With r2SCAN, we obtain for a (110)-oriented ScCrO$_4$ surface (#141) (9.5 Å thin film) a magnetic moment of 0.2 μB per atom. Calculations on the neutral H interstitial in Cd$_4$Hg$_2$S$_5$Se (#156) (36-atom host supercell, chemical potentials taken from the elemental phases) with PET-OMat-S (machine-learned potential) yield a formation enthalpy of 0.5 eV. With PBEsol, we obtain for a (110)-oriented Y$_8$Zn$_2$In surface (#12) (9.6 Å thin film) a surface energy per unit area of 1.1 J/m2. Calculations on an Ag-for-Sn substitution (site 1 of 2) in SnS$_2$ (#166) (1 out of 12) with PET-OMat-S (machine-learned potential) (remark: doubtful: it includes the strain energy of another functional's geometry) yield a substitution energy E$_{sub}$ of 2.6 eV. With r2SCAN, we obtain for PbSi4O9 (P-6c2) a cell volume per atom of 12 Å³/atom. Calculations on a Sb-for-Nb substitution (site 2 of 2) in Nb$_3$SnS$_6$ (#182) (1 out of 12) with HISS yield a DOS within ~0.4 eV of E$_F$ of 0.250 states/eV per atom. With r2SCAN, we obtain for a (001)-oriented NbMoSi surface (#62) (16.1 Å thin film) an average nearest-neighbor distance of 2.529 Å, a film thickness t from the outermost nuclear positions of 14.45 Å and a shortest nearest-neighbor distance of 2.461 Å. With PET-OMat-S (machine-learned potential), we obtain for a (100)-oriented VPd surface (#129) (18.3 Å thin film) a surface energy per unit area of 1.9 J/m2. Calculations on Ge substituting for Al in LiCuAl2Se4 (I-42m) (1 in 8) with HSE06 yield a calculated E$_{gap}$ (HOMO-LUMO) of 0.000 eV. Calculations on a (110)-oriented IrCoCuAl surface (#216) (8.2 Å thin film) with optPBE-vdW yield an E$_{vac}$ − E$_F$ of 5.0 eV. With rSCAN, we obtain for a (11$\bar{2}$0)-oriented AlGaN$_2$ surface (#156) (4.7 Å thin film) a valence band maximum below the vacuum level of 5.7 eV. Calculations on a (110)-oriented TiPd$_2$In surface (#225) (9.0 Å thin film) with HISS+SOC (remark: doubtful: it includes the strain energy of another functional's geometry) yield a surface energy per unit area of 1.5 J/m2. With r2SCAN, we obtain for a Bi-for-Sn substitution in SrIr$_2$GaSn (#67) (1 out of 6) a DOS within ~0.4 eV of E$_F$ of 0.423 states/eV per atom. Calculations on BaPd$_2$Au (#166) with HISS yield a DOS within ~0.2 eV of E$_F$ of 0.249 states/eV per atom and a ⟨v$_F$⟩ of 10.91 10⁵ m/s. Calculations on a 2D sheet of Pt$_3$S$_2$Se$_4$ with PET-MAD-S 1.6 (machine-learned potential) yield an enthalpy of formation of -0.4 eV per atom. With r2SCAN, we obtain for a (110)-oriented Cu$_2$SiS$_3$ surface (#36) (10.9 Å thin film) a conduction band minimum below the vacuum level of 4.0 eV. Calculations on a (11$\bar{2}$0)-oriented SrMnF$_6$ surface (#166) (10.7 Å thin film) with HSE06 yield a surface energy per unit area of 0.2 J/m2. Measurements on LiGaTe2 (I-42d) find a band gap of 2.31 eV (chalcopyrite). With HSE06@PBE, we obtain for chalcopyrite LiGaTe$_2$ a calculated VBM–CBM gap of 2.4 eV. Calculations on a neutral Sn vacancy (14-fold site) in AuSn3 (C2) (32-atom cell) with PBEsol yield a mean outward displacement of first-shell atoms from the defect site of -0.047 Å and a maximum host-atom displacement Δr$_{max}$ of 0.375 Å. Calculations on Pb$_4$SnS$_5$ (#166) with PBEsol yield a lattice parameter a of 4.150 Å and a c lattice constant of 50.84 Å. Calculations on Mg4Pd2GaAl (P-6m2) with PET-OMAD-S (machine-learned potential) yield an enthalpy of formation of -0.5 eV per atom. Calculations on a Zr-for-Hf substitution in Hf$_2$GaAl$_3$ (#166) (1 out of 8) with HSE12 yield a DOS within ~0.4 eV of E$_F$ of 0.217 states/eV per atom. With HSE06, we obtain for BaSr$_2$CaMg$_4$Co$_4$Ga$_8$ (#139) a calculated VBM–CBM gap of 0.0 eV. Experiment gives bulk ZnO (hexagonal) a band gap of 3.2 eV (300 K, direct). Calculations on the (001) surface of ZnO (Pnma) (5.2 Å film) with HSEsol yield a calculated VBM–CBM gap of 3.1 eV. In experiments on PdSe2 (puckered pentagonal layered, Pbca), the work function is 4.88 eV (film, 20 layers, Kelvin probe force microscopy). Calculations on a 2D sheet of 1T-PdSe$_2$ (3L) with r²SCAN+rVV10 yield an E$_{vac}$ − E$_F$ of 5.3 eV. Calculations on Ti$_2$AlN MAX phase with PBEsol yield an enthalpy of formation of -1.3 eV per atom. With PBEsol, we obtain for a (10$\bar{1}$0) surface slab of Mg$_2$Eu (thickness of about 11 Å, with substitution of the outermost Eu by Ca) an E$_{vac}$ − E$_F$ of 3.1 eV. With HSE06, we obtain for a (110)-oriented NbCo$_4$Al$_5$ surface (#123) (4.0 Å thin film) (remark: doubtful) a DOS within ~0.2 eV of E$_F$ of 0.405 states/eV per atom. Calculations on an Au-for-Ir substitution in Zr$_5$Ir$_3$ (#193) (16.7% Au doping) with TASK yield a DOS within ~0.4 eV of E$_F$ of 0.781 states/eV per atom. Calculations on Ta$_6$GeSe$_{11}$ (#189) (near configuration) with r²SCAN+D3(BJ) yield a DOS within ~0.4 eV of E$_F$ of 0.606 states/eV per atom and a binding energy E$_b$ of the defect pair (negative for attraction) of -0.508 eV. With PBEsol, we obtain for Al$_4$PAs$_3$ (#6) a calculated largest gap near E$_F$ of 1.557 eV and a calculated E$_{gap}$ (HOMO-LUMO) of 1.557 eV. Calculations on Hf4Ta3MoGe4 (Pm) with r2SCAN yield an enthalpy of formation of -0.7 eV per atom.